{"formula": "ordered Ba0.5Sr0.5TiO3", "sg": "No. 123", "xc": "TPSS", "calculated lowest direct bandgap [eV]": 2.312, "experiment": "Ba0.5Sr0.5TiO3 (alloy, Pm-3m): smallest direct gap = 3.96 eV (film, optical transmittance)"}
{"formula": "ordered Ba0.5Ca0.5Hf0.5Ti0.5O3", "sg": "No. 82", "case": "-4.5% biaxial strain in the (001) plane", "xc": "HSE06", "calculated lowest direct bandgap [eV]": 4.834}
{"formula": "zirconium tin sulfide ZrSn3S8", "sg": "No. 166", "case": "+2.4% uniaxial strain along [0001]", "xc": "PBEsol", "calculated lowest direct bandgap [eV]": 0.570}
{"formula": "lanthanum lutetium oxide", "sg": "No. 164", "xc": "PBE", "calculated lowest direct bandgap [eV]": 3.398, "experiment": "LaLuO3 (perovskite, Pnma): optical gap = 5.6 eV"}
{"formula": "orthorhombic silicon disulfide", "sg": "No. 72", "xc": "PBE+D3(BJ)", "calculated lowest direct bandgap [eV]": 2.997}
{"formula": "GeSnO2", "sg": "P4mm", "xc": "rSCAN", "calculated lowest direct bandgap [eV]": 2.205}
{"formula": "CuPt-ordered In2PAs", "sg": "R3m", "case": "-1.5% biaxial strain in the (0001) plane", "xc": "HSE03", "calculated lowest direct bandgap [eV]": 0.523}
{"formula": "ordered MgTe0.25Se0.25S0.5", "sg": "No. 8", "xc": "r2SCAN", "calculated lowest direct bandgap [eV]": 2.588}
{"formula": "PbCdSSe", "sg": "No. 156", "case": "-0.5% uniaxial strain along [11-20]", "xc": "PBE", "calculated lowest direct bandgap [eV]": 0.785}
{"formula": "Lu2ZrN2S2", "sg": "P-6m2", "xc": "PBE0@PBE", "calculated lowest direct bandgap [eV]": 3.031}
{"formula": "PbTiO2S", "sg": "P4/mmm", "case": "at 7.5 GPa", "xc": "HSE06", "calculated lowest direct bandgap [eV]": 0.557}
{"formula": "delafossite AgScO2", "sg": "R-3m", "xc": "HSEsol", "calculated lowest direct bandgap [eV]": 4.172}
{"formula": "BiSb3Se6", "case": "sheet", "xc": "PBE", "calculated lowest direct bandgap [eV]": 1.242}
{"formula": "SiC3", "sg": "No. 25", "xc": "GFN1-xTB (tight binding)", "calculated lowest direct bandgap [eV]": 0.963}
{"formula": "Ga3PAs2", "sg": "No. 156", "case": "-3% uniaxial strain along [1-100], other dimensions held", "xc": "HSE06@PBE", "calculated lowest direct bandgap [eV]": 1.534}
{"formula": "ordered Mg0.5Cd0.25Hg0.25Te", "sg": "No. 8", "case": "+0.75% biaxial strain in the (001) plane", "xc": "RPBE", "calculated lowest direct bandgap [eV]": 1.005}
{"formula": "cubic spinel cadmium indate", "case": "-1% biaxial strain in the (110) plane", "xc": "LDA (VWN)", "calculated lowest direct bandgap [eV]": 0.865}
{"formula": "Zr3Si3N8", "sg": "No. 166", "xc": "HSE06@PBE", "calculated lowest direct bandgap [eV]": 2.912}
{"formula": "InBN2", "sg": "No. 115", "case": "+1.5% uniaxial strain along [110]", "xc": "HSE06@PBE", "calculated lowest direct bandgap [eV]": 1.747}
{"formula": "cubic cesium tin iodide", "sg": "No. 221", "xc": "PBE0", "calculated lowest direct bandgap [eV]": 1.383}
{"formula": "NaSr2LaTi4O12", "sg": "No. 111", "case": "+1.6% biaxial strain in the (001) plane, other dimensions held", "xc": "revPBE+U", "calculated lowest direct bandgap [eV]": 2.212}
{"formula": "ordered Zn2Sn0.5Si0.5O4", "sg": "No. 82", "xc": "PBE0@PBE", "calculated lowest direct bandgap [eV]": 4.388}
{"formula": "SrMg2CaH8", "sg": "P-3m1", "xc": "HSE03", "calculated lowest direct bandgap [eV]": 3.253}
{"formula": "KSbO3", "sg": "R-3", "xc": "HSE06@PBE", "calculated lowest direct bandgap [eV]": 4.717}
{"formula": "MoSeTe", "sg": "No. 160", "case": "+2.4% biaxial strain in the (0001) plane", "xc": "GW (G0W0@PBEsol)", "calculated lowest direct bandgap [eV]": 1.482}
{"formula": "tetragonal bismuth oxybromide", "sg": "No. 129", "case": "+1.6% biaxial strain in the (001) plane", "xc": "r2SCAN", "calculated lowest direct bandgap [eV]": 2.542, "experiment": "unstrained BiOBr (P4/nmm): smallest direct gap = 3.0 eV (293 K, optical absorption)"}
{"formula": "lead calcium molybdenum oxide Pb2CaMoO6", "sg": "No. 225", "xc": "PBE", "calculated lowest direct bandgap [eV]": 1.742}
{"formula": "ordered Mg0.25Zn0.75O", "sg": "No. 6", "case": "at 6 GPa", "xc": "PBEsol", "calculated lowest direct bandgap [eV]": 1.263, "experiment": "Mg0.25Zn0.75O (alloy, P63mc): band gap = 3.83 eV (film, optical absorption)"}
{"formula": "ordered In0.5Ga0.5S0.5Se0.5", "sg": "No. 156", "case": "-1.5% biaxial strain in the (0001) plane", "xc": "GLLB-SC", "calculated lowest direct bandgap [eV]": 1.815}
{"formula": "La2GeI2", "sg": "No. 166", "xc": "rev-vdW-DF2", "calculated lowest direct bandgap [eV]": 0.362}
{"formula": "orthorhombic cesium lead bromide", "xc": "HSE06@PBE", "calculated lowest direct bandgap [eV]": 3.749}
{"formula": "YSi2NbO8", "sg": "I-4", "xc": "PBEsol", "calculated lowest direct bandgap [eV]": 2.792}